Simulation summary

tetragonal Co1 Ir1 Ru2 in No. 139 was studied in SevenNet-l3i5 (machine-learned potential), where its volume equals 13.4 Å³/atom.

Within r2SCAN, rock-salt CdO is found to have a volume of 13.2 Å³/atom. In experiments on it, the volume is 12.94 Å³/atom (diffraction).

orthorhombic C1 Si3 Sn2 in No. 44 was studied in PET-OMat-S (machine-learned potential), where its volume equals 20.8 Å³/atom.

Within LDA, beta1-NiZn in P4/mmm is found to have a volume of 11.0 Å³/atom. In the lab, it shows a volume of 12.19 Å³/atom (diffraction).

trigonal Cr1 N2 W1 in No. 164 was studied in PET-OMat-S (machine-learned potential), where its volume equals 9.4 Å³/atom.

Within PBEsol, CoNiCu in I4mm is found to have a volume of 10.7 Å³/atom.

trigonal As3 Ga1 In2 in No. 156 was studied in MACE-MPA-0 (machine-learned potential), where its volume equals 27.8 Å³/atom.

ZrMoN2 in P-6m2 was studied in PET-OMat-S (machine-learned potential), where its volume equals 11.1 Å³/atom.

monoclinic Ag1 Au1 Pt1 in No. 15 was studied in EAM (force field), where its volume equals 15.8 Å³/atom.

rhombohedral C1 Ge1 Sn2 in No. 160 was studied in PET-MAD-S 1.6 (machine-learned potential), where its volume equals 21.9 Å³/atom.

tetragonal Ba1 O1 Pb1 Sr2 in No. 123 was studied in PBE+D3(BJ), where its volume equals 30.0 Å³/atom.

Within rigid-ion Morse (force field), rhombohedral O3 Sc2 in No. 167 is found to have a volume of 11.7 Å³/atom. Experiment gives O3 Sc2 (Ia-3) a volume of 11.89 Å³/atom (296 K, diffraction).

monoclinic Re1 Si4 V1 in No. 12 was studied in PET-OMat-S (machine-learned potential), where its volume equals 12.9 Å³/atom.

Within r2SCAN, triclinic As1 Ga1 In3 P3 in No. 1 is found to have a volume of 25.0 Å³/atom.

trigonal Ga1 In1 Se1 Te1 in No. 156 was studied in PET-OMAD-S+D3(BJ) (machine-learned potential), where its volume equals 27.6 Å³/atom.

Within r2SCAN, antiperovskite Sc₃InC in No. 221 is found to have a volume of 18.7 Å³/atom.